First-principles data

crystal & space group & system & theory & remark & calculated band gap [eV] & lab value \\
\hline
(001)-oriented monoclinic NiWO$_{4}$ surface & - & t$_{film}$ = 7.4 Å & GGA-PBE & - & 0.6 & bulk NiWO4 (monoclinic wolframite, P2/c): band gap 3.0 eV (powder, 300 K, optical absorption) \\
Zn2SSe & R3m & - & PBE+D3(BJ) & - & 1.5 & - \\
(010)-oriented Ga$_{3}$PAsSb surface & Cm, #8 & t$_{film}$ = 6.2 Å & PBE0@PBE & - & 1.6 & - \\
(100)-oriented bronze-phase TiO$_{2}$ surface & - & t$_{film}$ = 11.5 Å & HSE & - & 4.5 & TiO2 (TiO2 (B), C2/m): band gap 3.0 eV (n-type) \\
(100)-oriented Si$_{5}$CGe$_{4}$ surface & Imm2, #44 & t$_{film}$ = 7.5 Å & GGA-PBE & doubtful: so small a gap may close between the k-points & 0.0 & - \\
(11-20)-oriented rosiaite-type CaSb$_{2}$O$_{6}$ surface & - & t$_{film}$ = 7.9 Å & r²SCAN & - & 2.2 & bulk CaSb2O6 (P-31m): band gap 5.0 eV (powder, optical) \\
ordered In$_{0.5}$Ga$_{0.5}$Se & R3m, #160 & - & PBE+D3 & - & 0.3 & - \\
ordered Ge$_{0.5}$Si$_{0.5}$CrTe$_{3}$ & R3, #146 & - & HSEsol & - & 0.5 & - \\
HfSSe & P2/m, #10 & free-standing 2D crystal, 1L & PBE+D3(BJ) & - & 0.6 & - \\
MnFe2Co & P3m1 & (11-20) surface, 7.3 Å film & GGA-PBE & doubtful & 0.0 & - \\
(11-20)-oriented wurtzite AlN surface & P6$_{3}$mc, #186 & t$_{film}$ = 4.7 Å & GGA-PBEsol & - & 2.0 & bulk AlN (wurtzite, P63mc): band gap 6.02 eV (298 K) \\
ordered PbZr$_{0.5}$Ti$_{0.5}$O$_{3}$ & I4mm, #107 & - & r²SCAN & - & 2.6 & - \\
ordered CsPbI$_{2.5}$Br$_{0.5}$ & I4/mmm, #139 & - & HSE & - & 2.0 & - \\
(111)-oriented Cu3Au-type PtNi$_{3}$ surface & - & t$_{film}$ = 8.3 Å & GGA-PBE & - & 0.0 & - \\
(100)-oriented TiTaSi$_{2}$ surface & Immm, #71 & t$_{film}$ = 7.1 Å & GGA-PBEsol & - & 0.0 & - \\
IrPd$_{3}$ & P-3m1, #164 & - & rVV10 & - & 0.0 & - \\
ZnInAlO$_{4}$ & Imma, #74 & - & r²SCAN & - & 2.8 & - \\
Fe$_{3}$NiAsP & Pmn2$_{1}$, #31 & - & r²SCAN & - & 0.0 & - \\
tungstenite (WS$_{2}$) & P6$_{3}$/mmc, #194 & free-standing 2D crystal, 3L & HSE06@PBE & - & 1.8 & WS2 (P63/mmc): optical gap 2.1 eV (monolayer) \\
(110)-oriented diamond cubic Si surface & - & hydrogen-terminated film, 11.5 Å thick & revTPSS & - & 0.9 & bulk Si (cubic, Fd-3m): band gap 1.12 eV (298 K) \\
Al2O3 & P3121 & (0001) surface, 11.0 Å film & HSE06@PBE & - & 5.3 & bulk Al2O3 (R-3c): band gap 9.6 eV (XPS valence edge plus core-level electron energy loss onset) \\
(11-20)-oriented ordered GaP$_{0.5}$As$_{0.5}$ surface & P3m1, #156 & t$_{film}$ = 7.8 Å & revPBE & - & 1.7 & bulk GaP0.5As0.5 (alloy, F-43m): band gap 2.0 eV (300 K) \\
TiSn$_{3}$S$_{8}$ & R-3m, #166 & - & HSEsol & - & 1.2 & - \\
ordered Ta$_{0.5}$Nb$_{0.5}$WO$_{4}$ & Cmmm, #65 & - & DFT-LDA & - & 0.0 & - \\
ordered PbS$_{0.5}$Se$_{0.5}$ & P4/nmm, #129 & - & HSE & - & 0.7 & PbS0.5Se0.5 (alloy, Fm-3m): band gap 0.33 eV (300 K) \\
K4Zn3CdO6 & P1 & - & GGA-PBE & - & 1.2 & - \\
(001)-oriented rock salt KF surface & - & t$_{film}$ = 10.8 Å & PBE0@PBE & - & 7.8 & bulk KF (rock-salt, Fm-3m): band gap 11.0 eV (approximate) \\
Cs4SnS4 & P-43m & - & GGA-PBEsol & - & 2.3 & - \\
MgZn3S3Se & Amm2 & - & HSE06@PBE & - & 2.9 & - \\
(010)-oriented TaNbWC$_{3}$ surface & Imm2, #44 & t$_{film}$ = 8.9 Å & WC & - & 0.0 & - \\
(0001)-oriented Rb$_{3}$Bi surface & P6$_{3}$/mmc, #194 & t$_{film}$ = 11.6 Å & DFT-LDA & - & 0.0 & - \\
alpha-Bi2Pd & C2/m & (010) surface, 8.7 Å film & PW91 & - & 0.0 & bulk Bi2Pd (α, C2/m): band gap 0 eV (a metal, no gap) \\